Simulation summary

## AuCu3Ge4 (P2/m), +3% uniaxial strain along [100]
GGA-PBEsol results
volume: 16.3 Å³/atom

## ordered SrHf₀.₅Zr₀.₅O₃ (Fm3̄m, no. 225)
GGA-PBEsol results
volume: 13.9 Å³/atom

## ordered In₀.₄Ga₀.₂Al₀.₄P (Cm, no. 8)
LDA results
volume: 21.7 Å³/atom

## LaMnCo (Imma), +3% biaxial strain in the (001) plane
GGA-PBE results
volume: 17.8 Å³/atom

## Ho₂Mn₁₂P₇ (P6̄, no. 174)
GGA-PBE results
volume: 12.7 Å³/atom

## GeSi₂N₄ (Pm, no. 6), -2% strain applied along the [001] axis
GFN1-xTB (tight binding) results
volume: 11.7 Å³/atom

## BaSr₂Hf₃O₉ (P4/mmm, no. 123)
MACE-MPA-0 (machine-learned potential) results
volume: 14.4 Å³/atom

## copper(I) fluoride (I4/mmm, no. 139)
r²SCAN+D3(BJ) results
volume: 11.4 Å³/atom

## Sc₅InN₆ (C2/m, no. 12), biaxially strained by -0.5% in the (001) plane
SevenNet-l3i5 (machine-learned potential) results
volume: 11.7 Å³/atom

## ordered Mg₀.₅Zn₀.₅S₀.₇₅Se₀.₂₅ (Amm2, no. 38), biaxially strained by +2% in the (100) plane
optB88-vdW results
volume: 23.5 Å³/atom

## AuSbPBr (P3m1, no. 156)
PBE+D3(BJ) results
volume: 25.3 Å³/atom

## monoclinic Cr₃Se₄
LDA results
volume: 18.1 Å³/atom

## gold(I) sulfide (Pn3̄m, no. 224)
GGA-PBEsol results
remark: doubtful
volume: 24.5 Å³/atom
expt.: volume = 21.09 Å³/atom (diffraction)

## AuCuSn₂ (P3̄m1, no. 164), biaxially strained by -1.5% in the (101̄0) plane
GGA-PBEsol results
volume: 20.1 Å³/atom

## paraelectric lithium tantalate, biaxially strained by +1.5% in the (0001) plane
GGA-PBEsol results
volume: 10.8 Å³/atom
expt.: unstrained LiTaO3 (R3c): volume = 10.56 Å³/atom (diffraction)

## ordered Al₀.₇₅Ga₀.₂₅N (Pm3̄m, no. 221)
revPBE results
volume: 8.9 Å³/atom